Simulation summary

Task: estimate the r2SCAN+rVV10 result for HgBeCrF4 (P4_2/mmc).
Answer: magnetic moment per atom 0.00 Bohr magnetons per atom

Task: estimate the r²SCAN result for Li2AgB2 (R-3m).
Answer: B p partial density of states at the Fermi level 0.091 per eV per atom of any kind

Q: What does r²SCAN give for Cs2KZrF6 (I4/mmm)?
A: The E_form is -3.31 eV atom⁻¹.

Q: What does r2SCAN+U+rVV10 give for Li2MnCl4 (Cmmm)?
A: The atomic volume is 19.4 Å^3/atom.

Q: What does PBE give for RbRhSb (P4/nmm)?
A: The calculated density is 4.88 g/cc, the decomposition energy (negative if stable) is 11 meV per atom, the cohesion energy is 3.46 eV atom⁻¹ and the electronic density of states at the Fermi level N(EF) is 0.61 per eV per atom.

Q: What does r2SCAN+U give for K2CoPdF6 (R-3)?
A: The E_form is -2.41 eV atom⁻¹.

Q: What does r²SCAN give for NaHgVO4 (Cmcm)?
A: The atomic volume is 14.1 Å^3/atom.

Task: estimate the r2SCAN+U result for spiroffite (Mn2Te3O8).
Answer: E_form -1.51 eV atom⁻¹

Task: estimate the r2SCAN+U result for LiNi2O4 (R-3m).
Answer: magnetic moment per atom 0.00 Bohr magnetons per atom

Task: estimate the r2SCAN+rVV10 result for BeMnSiTe4 (I-4).
Answer: K0 35 GPa

Task: estimate the r²SCAN result for Mn3Ge2As (Cmcm).
Answer: calculated density 6.45 g/cc, cohesion energy 3.63 eV atom⁻¹ and electronic density of states at the Fermi level N(EF) 0.321 per eV per atom

Task: estimate the r²SCAN result for CaY2C (P-3m1).
Answer: K0 46 GPa

Q: What does r2SCAN+rVV10 give for Na3W2Br9 (Cm)?
A: The E_form is -1.02 eV atom⁻¹.

Task: estimate the r2SCAN+U+rVV10 result for CsCrBrCl2 (I4/mcm).
Answer: calculated density 4.06 g/cc and decomposition energy (negative if stable) 20 meV per atom

Q: What does PBEsol+DMFT at 600 K give for λ-MnO2 (double counting: following, kelvin: 600)?
A: The minimum of the magnetic-ion character at the VBM and at the CBM (DMFT, 0 if gapless or if the gap is set by a wide band) is 57 %.

Q: What does r2SCAN+rVV10 give for La6Pb2C (Fm-3m)?
A: The atomic volume is 30.0 Å^3/atom.

Task: estimate the HSE06 result for RbTlBr3 (P-1).
Answer: calculated energy gap 2.83 eV

Task: estimate the r²SCAN result for Ca2CrSbO6 (P2_1/c).
Answer: magnetic moment per atom 0.30 Bohr magnetons per atom
Experiment gives it a saturation moment per atom of 0.236 μB (powder, 5 K, magnetometry).

Q: What does r2SCAN+D4 give for patronite VS4 (C2/c)?
A: The magnetic moment per atom is 0.00 Bohr magnetons per atom.

Task: estimate the r2SCAN+rVV10 result for RaSrI3 (Cmc21).
Answer: E_form -1.78 eV atom⁻¹

Task: estimate the r2SCAN+rVV10 result for ordered Zr0.5Ti0.5F3 (Fm-3m).
Answer: magnetic moment per atom 0.00 Bohr magnetons per atom

Q: What does PBE give for Ta2Ni3Si (P63/mmc)?
A: The E_form is -0.47 eV atom⁻¹.

Task: estimate the r2SCAN+U result for Cr3TeBr7 (P3m1) (remark: the magnetic order is undecided).
Answer: magnetic moment per atom 0.00 Bohr magnetons per atom

Q: What does PBE give for HfNbSnB (P6_3mc)?
A: The E_form is -0.53 eV atom⁻¹.